We ran HSE06 on LaZnAl3 (No. 119) and found that its average DOS within approximately ±0.2 eV of the Fermi level is 0.198 states/eV per atom.
When CuSi (No. 71) (at 7.5 GPa) is calculated with r²SCAN, the average DOS within approximately ±0.2 eV of the Fermi level is 0.232 states/eV per atom.
When Mg4IrCu (No. 97) is calculated with HISS, the average DOS within approximately ±0.2 eV of the Fermi level is 0.125 states/eV per atom.
When ScPd2Si2 (I4/mmm) is calculated with LDA, the average DOS within approximately ±0.2 eV of the Fermi level is 0.575 states/eV per atom.
When 1T-VS2 (P-3m1) (+2.4% uniaxial strain along [11-20], other dimensions held) is calculated with rVV10, the average DOS within approximately ±0.2 eV of the Fermi level is 0.519 states/eV per atom, the mean magnitude of the group velocity on the Fermi surface is 2.772 10⁵ m/s, the spin polarization around the Fermi energy is 5.62 %, the largest local spin magnetic moment μ_spin is 0.699 μ_B, the strain energy Es is 3.917 meV/atom and the tension-positive uniaxial stress is 2.962 GPa.
We ran HSE06 on Ti3Pt2Au (P4/mmm) (on the lattice of Sc3Pt2Au) and found that its average DOS within approximately ±0.2 eV of the Fermi level is 0.414 states/eV per atom, its spin polarization around the Fermi energy is -15.94 % and its largest local spin magnetic moment μ_spin is 1.393 μ_B.
When β-Sn (I41/amd) (+0.5% uniaxial strain along [100]) is calculated with optB88-vdW, the average DOS within approximately ±0.2 eV of the Fermi level is 0.545 states/eV per atom, the mean magnitude of the group velocity on the Fermi surface is 11.53 10⁵ m/s, the strain energy Es is 0.108 meV/atom and the tension-positive uniaxial stress is 0.165 GPa.
When Ca2LaCu (No. 99) is calculated with PBEsol+SOC, the average DOS within approximately ±0.2 eV of the Fermi level is 1.292 states/eV per atom.
When ScRh2Si2 (No. 139) is calculated with vdW-DF2, the average DOS within approximately ±0.2 eV of the Fermi level is 0.530 states/eV per atom, the Voigt–Reuss–Hill shear modulus is 61.69 GPa, the Hill Young's modulus EH is 160.7 GPa, the single-crystal elastic constant C11 is 208.6 GPa, the single-crystal elastic constant C12 is 105.6 GPa and the single-crystal elastic constant C13 is 88.45 GPa.
We ran PBEsol+SOC on full-Heusler Co2FeSi and found that its average DOS within approximately ±0.2 eV of the Fermi level is 1.126 states/eV per atom, its largest local spin magnetic moment μ_spin is 2.727 μ_B and its largest magnitude of the atomic orbital moment μL is 0.067 μ_B. Experimentally, it has an ordered moment of 2.6 μB (L2_1 full Heusler, for Fe, 300 K, XMCD at L2).
We ran r²SCAN on SrMgIn2Zn2 (No. 164) (on the lattice of SrMgAg2Zn2) and found that its average DOS within approximately ±0.2 eV of the Fermi level is 0.327 states/eV per atom, its directionally averaged bare plasma frequency is 5.070 eV, its intraband plasma energy for polarisation parallel to the basal plane is 5.204 eV, its intraband plasma energy for polarisation parallel to the c axis is 4.791 eV, its ⟨ρλ⟩ (orientational average) is 17.14 10⁻¹⁶ Ω m² and its in-plane ρλ product is 16.20 10⁻¹⁶ Ω m².
When Zr2ZnGe (No. 123) is calculated with LDA, the average DOS within approximately ±0.2 eV of the Fermi level is 0.861 states/eV per atom and the mean magnitude of the group velocity on the Fermi surface is 3.584 10⁵ m/s.
We ran GGA-PBEsol on La2Rh3Ge (R-3m) (-4.5% biaxial strain in the (0001) plane) and found that its average DOS within approximately ±0.2 eV of the Fermi level is 0.607 states/eV per atom, its strain energy Es is 55.75 meV/atom and its average of the two in-plane principal stresses (tension taken as positive) is -11.45 GPa.
We ran WC on Pd5Cu (P-62m) (remark: doubtful) and found that its average DOS within approximately ±0.2 eV of the Fermi level is 1.903 states/eV per atom.
When YRuCu (No. 74) (+1% biaxial strain in the (001) plane) is calculated with N12, the average DOS within approximately ±0.2 eV of the Fermi level is 0.679 states/eV per atom.
We ran r²SCAN on AlYPd2 (No. 123) (remark: doubtful) and found that its average DOS within approximately ±0.2 eV of the Fermi level is 0.454 states/eV per atom and its mean magnitude of the group velocity on the Fermi surface is 5.862 10⁵ m/s.